DFT results

ScIn<sub>8</sub>(AsF<sub>6</sub>)<sub>7</sub>F<sub>6</sub> [R-3] | DFT-r2SCAN | D<sub>calc</sub> 4.19 g/cc | E<sub>hull</sub> (compound itself excluded from the hull) 309 meV/atom | crystal binding energy relative to isolated atoms 3.66 eV/atom
LiIrIn<sub>2</sub> [Fm-3m], (110)-oriented surface | DFT-r2SCAN | work function Φ 4.26 eV
rhombohedral bismuth ferrite [R3c] | DFT-r2SCAN | D<sub>calc</sub> 8.34 g/cc | E<sub>hull</sub> (compound itself excluded from the hull) 8 meV/atom | crystal binding energy relative to isolated atoms 4.57 eV/atom; vs expt.: density = 8.331 g/cm³ (perovskite, from unit-cell volume)
MnNi7 [P4/mmm] | DFT-r2SCAN | transport spin polarisation P<sub>t</sub> (negative for minority spin) 72 % | lowest Drude plasma frequency in any crystal direction 5.67 eV | ω<sub>p</sub> (maximum over directions) 5.75 eV | resistivity–mean free path product 8.5 10⁻¹⁶ Ω m² | best-axis ρλ product 8.3 10⁻¹⁶ Ω m² | ρλ figure of merit along the least favorable axis 8.9 10⁻¹⁶ Ω m²
Heusler Co2NbAl [Fm-3m], (331) surface | DFT-r2SCAN | work function Φ 4.40 eV
irarsite (IrAsS) [P213] | DFT-r2SCAN | volume per atom 16.4 Å^3/atom
indium hydroxide [R-3] | DFT-r2SCAN | D<sub>calc</sub> 4.34 g/cc | E<sub>hull</sub> (compound itself excluded from the hull) -26 meV/atom | crystal binding energy relative to isolated atoms 3.93 eV/atom; vs expt.: In(OH)3 (cubic, Im-3): density = 4.4 g/cm³ (298 K)
CaMg<sub>7</sub>Hg<sub>8</sub>Cd<sub>16</sub>Se<sub>32</sub> [P-42m] | HSEsol | theoretical band gap including spin-orbit coupling 1.42 eV | D<sub>calc</sub> 5.72 g/cc | E<sub>hull</sub> (compound itself excluded from the hull) 25 meV/atom
Ta<sub>3</sub>MnRu<sub>4</sub> [P4/mmm] | DFT-r2SCAN | shear elastic modulus 105 GPa | Young's modulus 277 GPa
Mn<sub>15</sub>SnO<sub>4</sub>F<sub>24</sub> [Cm] | r2SCAN+U (remark: the magnetic order is undecided) | net spin moment 0.11 Bohr magnetons per atom
Ti<sub>2</sub>V<sub>2</sub>Co [I4/mmm] | r2SCAN+rVV10 | net spin moment 0.00 Bohr magnetons per atom
Ti<sub>7</sub>Al<sub>24</sub>Sb [P4/mmm] | DFT-r2SCAN | theoretical E<sub>gap</sub> 0.00 eV
Ba<sub>2</sub>LaSbO<sub>6</sub> [R-3] | DFT-HSE06 | ΔE<sub>f</sub> -2.67 eV/atom
Zn<sub>8</sub>WTe<sub>7</sub>O<sub>32</sub> [C2] | r2SCANh | theoretical E<sub>gap</sub> 2.85 eV
Y2Mo3O12 [C2/c] | the study of doping limits (r2SCAN, against HSE06's band edges) | n-type Fermi-level limit below E<sub>C</sub> 0.04 eV | E<sub>pin</sub>(p-type) − E<sub>VBM</sub> 2.44 eV
AgCd<sub>2</sub>AlO<sub>4</sub> [Pmn2<sub>1</sub>] | DFT-r2SCAN | shear elastic modulus 21 GPa | Young's modulus 60 GPa
Sr<sub>2</sub>TeF<sub>2</sub> [I4/mmm] | DFT-HSE06 | theoretical E<sub>gap</sub> 3.12 eV
Sc<sub>31</sub>VAg<sub>32</sub> [Im-3m] | DFT-r2SCAN | D<sub>calc</sub> 6.41 g/cc | E<sub>hull</sub> (compound itself excluded from the hull) 15 meV/atom | crystal binding energy relative to isolated atoms 3.71 eV/atom | density of states at the Fermi level 0.70 per eV per atom
Fe5Ga [C2/m] | DFT-r2SCAN | volume per atom 12.0 Å^3/atom
monoclinic As2Se3 [P21/c] | r2SCAN+rVV10 | volume per atom 26.1 Å^3/atom; vs expt.: volume = 25.93 Å³/atom (diffraction)
glaserite-type K<sub>3</sub>ScV<sub>2</sub>O<sub>8</sub>, (0001)-oriented surface | DFT-r2SCAN (remark: may be polar) | γ<sub>surf</sub> 0.80 J m-2
Ag<sub>5</sub>Au<sub>2</sub>Al [Pbam], (041)-oriented surface | the study of adsorption in HSE06+D4 (starting from r2SCAN's structures) | E<sub>ads</sub>(H) from HSE06+D4 -0.11 eV | E<sub>ads</sub>(Cl) from HSE06+D4 -1.34 eV | HSE06+D4 adsorption energy difference (H minus Cl) 1.23 eV
Cr2B [I4/mcm], (001) surface, no spin | DFT-r2SCAN | γ<sub>surf</sub> 3.85 J m-2
Lu<sub>17</sub>Al<sub>6</sub>HfO<sub>36</sub> [P1] | DFT-r2SCAN (remark: the magnetic order is undecided) | maximum local moment m<sub>max</sub> 0.14 μ_B | magnetization 0.02 T